DFT results

crystal & space group & system & functional & calculated bandgap energy [eV] & measured \\
\hline
TiOsIrGa & F-43m & - & r2SCAN & 0.17 & - \\
Na2Li2Mg2Sn6B9N9Se16 & P-6m2 & - & HSE06 & 1.23 & - \\
SnSi9 & Cc & - & HSE06 & 1.02 & - \\
Ca2TeSe & Pmmn & - & HSE06 & 2.32 & - \\
thorium(IV) oxide (ThO2) & P63/mmc & - & HSE06+D3 & 1.01 & ThO2 (Fm-3m): optical gap = 6.0 eV (approximate value) \\
Li2PaI6 & P-31c & - & HSE06 & 3.22 & - \\
EuCu16Cd7Sn8Te24S8 & Cm & - & HSE06 & 0.70 & - \\
HfSnO3 & P21/c & - & HSE06 & 2.99 & - \\
InSe & Pnnm & - & HSE06 & 1.81 & InSe (R3m): band gap = 1.26 eV (300 K, Photoluminescence) \\
MoGaAl & P3212 & - & HSE06 & 0.00 & - \\
InGa3S5 & P1 & - & HSE06 & 3.10 & - \\
Li4Zn2InSbS8 & P222 & - & HSE06 & 2.71 & - \\
W5CuC4 & P-6m2 & - & r2SCAN & 0.00 & - \\
BiBe31InTe31 & R3m & - & r2SCAN & 2.18 & - \\
Hf7N8 & R-3m & non-spin-polarized & r2SCAN+rVV10 & 0.00 & - \\
Ba8Ti3Ta4O24 & P-3m1 & - & HSE06 & 3.43 & - \\
Ni6B5 & Cmcm & - & r2SCAN & 0.00 & - \\
InGaN2 & I-42d & - & HSE06 & 1.53 & In0.5Ga0.5N (alloy, wurtzite, P63mc): band gap = 1.75 eV (film, 295 K, optical absorption) \\
Sr3C4Te & C2/m & - & HSE06 & 1.68 & - \\
BaHf2SnSe2S4 & Pmn21 & - & HSE06 & 1.40 & - \\
Tl2TiO3 & Cmc21 & - & HSEsol & 2.67 & - \\
alpha-copper(I) gallium oxide & - & - & HSE06 & 2.45 & band gap = 2.55 eV (powder, optical absorption) \\
Sr3TeS2 & C2/m & - & r2SCAN+rVV10 & 2.08 & - \\
GaRuO4 & P21/c & - & HSE06 & 1.70 & - \\